DFT results

formula	symmetry	system	theory	remark	result	experiment
monoclinic MnNi2	No. 8	-	GGA-PBEsol	-	average DOS within approximately ±0.2 eV of the Fermi level 1.047 states/eV per atom; largest local spin magnetic moment μ_spin 2.850 Bohr magnetons	-
MgCu2-type PuNi2	-	-	MACE-MPA-0 (machine-learned potential)	-	softest optical mode frequency at q = 0 (negative if unstable) 88.48 cm-1	-
cubic CaPtSn	No. 198	-	SG4	-	average DOS within approximately ±0.4 eV of the Fermi level 0.539 states/eV per atom	-
rhombohedral Ti2V3Cu	No. 166	-	GGA-PBEsol	without LO-TO splitting	highest Γ-point phonon frequency 359 cm-1	-
trigonal HgSb2	No. 164	-	GGA-PBEsol	-	average DOS within approximately ±0.2 eV of the Fermi level 0.348 states/eV per atom; average Fermi velocity 9.522 10⁵ m/s	-
orthorhombic InB3N4	No. 44	-	PET-MAD-S 1.6+D3(BJ) (machine-learned potential)	-	softest optical mode frequency at q = 0 (negative if unstable) -322.7 cm-1	-
tetragonal IrTi7	No. 139	-	r²SCAN	-	E_form -0.25 eV/atom	-
2H-WTe2	-	-	HSE	-	calculated electronic band gap 1.26 eV	WTe2 (1T'): band gap = 0.06 eV (monolayer, film, epitaxial, approximate, spin-orbit gap, STS and ARPES)
trigonal MgZn5Te6	No. 156	-	GGA-PBEsol	-	ρ_calc 5.367 g/cm3; mean NN distance 2.639 angstrom; lattice constant a 4.324 angstrom; lattice parameter c 21.34 angstrom; average Te-site bond length (4 nearest neighbors) 2.655 angstrom	-
SiO2	I41/amd	started as I41/amd	GGA-PBEsol	without LO-TO splitting	highest Γ-point phonon frequency 1233 cm-1	SiO2 (P42/mnm): highest zone-centre phonon = 966.2 cm⁻¹ (Raman)
rhombohedral LaFeO3	No. 167	spins parallel	HSE	-	largest local spin magnetic moment μ_spin 4.245 Bohr magnetons	LaFeO3 (orthorhombic perovskite, Pnma): ordered moment = 3.9 μB (for Fe)
tetragonal Sn3C2	No. 119	-	SevenNet-0 (machine-learned potential)	-	E_form 0.99 eV/atom	-
CoNi2In	I-4m2	-	SevenNet-l3i5 (machine-learned potential)	doubtful: it relaxed to a cell whose proportions differ from the given one's by over 8%	bulk modulus B 150 GPa	-
monoclinic benzene (C6H6)	P21/c	-	MVS	doubtful	directionally averaged hole effective mass (harmonic mean) 4.376 m_0	-
monoclinic LiLu2OsO6	No. 14	-	GGA-PBEsol	-	E_form -2.49 eV/atom	-
orthorhombic Nb2SbO7F	No. 65	-1.5% biaxial strain in the (001) plane	HSE	doubtful	m_e* 0.37 m_0	-
tetragonal Ti2CrIr2CuGa2	No. 115	-	MS-PBEl	doubtful: it includes the strain energy of another functional's geometry	E_form -0.59 eV/atom	-
rhombohedral TlICl6	No. 166	-	WC	-	m_e* 0.51 m_0	-
tetragonal Fe3SnCd2	No. 123	-	HSE	-	calculated electronic band gap 0.00 eV	-
tetragonal SiTe2	No. 140	at 3 GPa	r²SCAN	-	lattice constant a 6.523 angstrom; lattice parameter c 7.114 angstrom; ρ_calc 6.216 g/cm3; mean NN distance 2.907 angstrom; minimum first-shell coordination distance d_min of Si 3.044 angstrom; d_max from Si to its first coordination shell 3.044 angstrom	SiTe2 (phase not stated) at ambient pressure: density = 4.39 g/cm³
tetragonal TiAuAg	No. 107	-	MACE-MPA-0 (machine-learned potential)	doubtful: the cell is unstable against strain in DFT	bulk modulus B 140 GPa	-
Sc4Co	I4/m	-	PET-OMat-S (machine-learned potential)	-	volume per atom 21.0 Å^3/atom	-
monoclinic Y4Pt4Ga	No. 12	-	r²SCAN	-	bulk modulus B 111 GPa	-
cubic VNiCoGa	No. 216	-	r²SCAN	-	magnetization M 0.73 μB/atom	-
trigonal Ca2PI	No. 156	-	PET-OMat-S+D3(BJ) (machine-learned potential)	-	softest optical mode frequency at q = 0 (negative if unstable) 58.89 cm-1	-
orthorhombic In2W3O12	-	+3% biaxial strain in the (001) plane	r2SCAN+D3(BJ)+SOC	-	volume per atom 19.2 Å^3/atom	unstrained In2W3O12 (Pbcn): volume = 18.38 Å³/atom (diffraction)
tetragonal RuNi3Al4	No. 123	-	BLYP	doubtful: it includes the strain energy of another functional's geometry	E_form -0.64 eV/atom	-
tetragonal Hg2Zn5S7	No. 119	-2% biaxial strain in the (001) plane	DD-PBE0	-	calculated E_g (direct) 1.727 eV	-
tetragonal CrCoPt6	No. 99	-	r²SCAN	-	lattice constant a 3.886 angstrom; ρ_calc 18.14 g/cm3; mean NN distance 2.736 angstrom; minimum first-shell coordination distance d_min of Cr 2.748 angstrom; d_max from Cr to its first coordination shell 2.762 angstrom	-
triclinic C18H14O2Se2	No. 2	at 2 GPa	r2SCAN+D3(BJ)	-	d_max from Se to its first coordination shell 1.872 angstrom; change in cell volume -11.05 %	-
trigonal NaLiZnO2	No. 156	-3.6% uniaxial strain along [0001], other dimensions held	GGA-PBEsol	-	directionally averaged hole effective mass (harmonic mean) 1.029 m_0; ΔE vs. the undeformed cell 6.252 meV atom⁻¹; axial stress under uniaxial loading (tensile positive) -4.853 GPa	-
monoclinic Al7P2As3Sb2	No. 8	-	GGA-PBEsol	-	m_e* 0.33 m_0	-